Crystal	Space group	System	Functional	Remark	Result	expt.
Ti2CuCo	Imm2, #44	lattice fixed to that of CoCuAl2	MACE-MPA-0 (machine-learned potential)	doubtful: it relaxed to a cell whose proportions differ from the given one's by over 8%; without LO-TO splitting	highest Γ-point phonon frequency 302 cm^-1	-
PdPbF6	R-3	+1% biaxial strain in the (0001) plane	DFT-r2SCAN	-	E(ε) − E(0) 0.221 meV atom⁻¹; average in-plane stress (σxx + σyy)/2 (tensile > 0) 0.221 GPa	-
HgMgGe2As4	I-4, #82	-1.2% strain applied along the [001] axis	PET-OMAD-S (machine-learned potential)	-	E(ε) − E(0) 0.452 meV atom⁻¹; uniaxial tensile stress (negative in compression) -0.474 GPa	-
Li2Ca4PNSe2	I4/mmm	-	DFT-PBEsol	-	hole effective mass (harmonic mean over directions) 0.357 mₑ; highest zone-center phonon frequency of the computed cell 708.2 cm^-1	-
MnAl (manganese aluminum)	Pm-3m, #221	-1.6% (110) biaxial strain	optPBE-vdW	-	frequency of the lowest Γ-point optical mode (negative values denote imaginary frequencies) 319.6 cm^-1	-
Al2PtCo	Pmc2_1, #26	lattice fixed to that of CoCuAl2	DFT-HSE06	-	density of electronic states g(E) within roughly 0.2 eV on either side of the Fermi level 0.201 states/eV per atom; degree of spin polarisation around EF 24.54 %; highest spin moment of any atom 1.533 Bohr magnetons	-
KCsBr2	R-3m, #166	P = 3 GPa	SG4	without LO-TO splitting	highest Γ-point phonon frequency 147 cm^-1	-
KPN2	Fd-3m, #227	-	MACE-MPA-0 (machine-learned potential)	-	incompressibility 152 GPa	-
MnP-type nickel monosilicide	Pnma, #62	+4.5% (001) biaxial strain	LAK	-	density of electronic states g(E) within roughly 0.2 eV on either side of the Fermi level 0.254 states/eV per atom; E(ε) − E(0) 37.43 meV atom⁻¹; average in-plane stress (σxx + σyy)/2 (tensile > 0) 10.12 GPa	-
Zr2VFe3	R-3m	at 16 GPa	optB88-vdW+SOC	-	density of electronic states g(E) within roughly 0.2 eV on either side of the Fermi level 1.100 states/eV per atom; highest spin moment of any atom 0.940 Bohr magnetons; largest orbital moment magnitude on any atom 0.043 Bohr magnetons	-
VAg2PO6	C2/m, #12	P = 4 GPa	MACE-MPA-0 (machine-learned potential)	-	average volume per atom 12.4 Å³/atom	VAg2PO6 (C2/m) at ambient pressure: volume = 12.33 Å³/atom (diffraction)
In2Al3As3Sb2	Imm2	-	SevenNet-0 (machine-learned potential)	-	Debye characteristic temperature from elastic data 220.4 K	-
CdZnAs4	P2/m, #10	-	MACE-MPA-0 (machine-learned potential)	-	average volume per atom 21.7 Å³/atom	-
IrRbCs2H6	Fm-3m, #225	-	DFT-PBEsol	-	GH 13.41 GPa; Young's modulus (Voigt–Reuss–Hill average) 33.98 GPa; elastic stiffness coefficient c11 41.63 GPa; elastic stiffness coefficient c12 15.59 GPa; elastic stiffness coefficient c44 13.68 GPa; Poisson's ratio (Hill) 0.267	-
Ag3Sb	Pmmn, #59	+0.75% (010) biaxial strain	DFT-PBEsol	without LO-TO splitting	highest Γ-point phonon frequency 144 cm^-1	-
LiYNiSi	F-43m	on the lattice of LiYPdSi	DFT-r2SCAN	-	highest spin moment of any atom 0.000 Bohr magnetons	-